{"compound": "Al2(SeO3)3·6H2O", "space_group": "P-62c", "method": "r2SCAN+rVV10", "cell volume per atom [Å^3/atom]": 11}
{"compound": "C6H9ClN2O6P2", "space_group": "P-1", "method": "r2SCAN+rVV10", "cell volume per atom [Å^3/atom]": 10, "measured": "volume = 10.31 Å³/atom (100 K, diffraction)"}
{"compound": "C3H6N4O5", "space_group": "P21/c", "method": "r2SCAN+rVV10", "cell volume per atom [Å^3/atom]": 9, "measured": "volume = 9.17 Å³/atom (103 K, diffraction)"}
{"compound": "Y2Pt9Ge", "space_group": "P4/mmm", "method": "DFT-r2SCAN", "cell volume per atom [Å^3/atom]": 17}
{"compound": "Ca2PdGa10", "space_group": "I4/mmm", "method": "DFT-r2SCAN", "cell volume per atom [Å^3/atom]": 19}
{"compound": "Rb2KRuOF5", "space_group": "I4mm", "method": "DFT-r2SCAN", "cell volume per atom [Å^3/atom]": 18}
{"compound": "Hf2ON2", "space_group": "P2/c", "method": "DFT-r2SCAN", "cell volume per atom [Å^3/atom]": 12}
{"compound": "La3NSe2", "space_group": "C2/c", "method": "r2SCAN+rVV10", "cell volume per atom [Å^3/atom]": 25}
{"compound": "BaGa2Al4", "space_group": "Cmmm", "method": "DFT-r2SCAN", "cell volume per atom [Å^3/atom]": 21}
{"compound": "Rb2ScPuS4", "space_group": "P2/m", "method": "r2SCAN+rVV10", "cell volume per atom [Å^3/atom]": 26}
{"compound": "Ca3La2Sn4", "space_group": "P21/c", "method": "DFT-r2SCAN", "cell volume per atom [Å^3/atom]": 31}
{"compound": "Ti4Ru5Al", "space_group": "P4/mmm", "method": "DFT-r2SCAN", "cell volume per atom [Å^3/atom]": 14}
{"compound": "Fe3Rh4In", "space_group": "P4/mmm", "method": "DFT-r2SCAN", "cell volume per atom [Å^3/atom]": 14}
{"compound": "ZrPd6Zn", "space_group": "P4/mmm", "method": "DFT-r2SCAN", "cell volume per atom [Å^3/atom]": 15}
{"compound": "CrIr3", "space_group": "Pmmn", "method": "DFT-r2SCAN", "cell volume per atom [Å^3/atom]": 14}
{"compound": "ordered FrBr0.8Cl0.2", "space_group": "Immm", "method": "r2SCAN+rVV10", "cell volume per atom [Å^3/atom]": 49}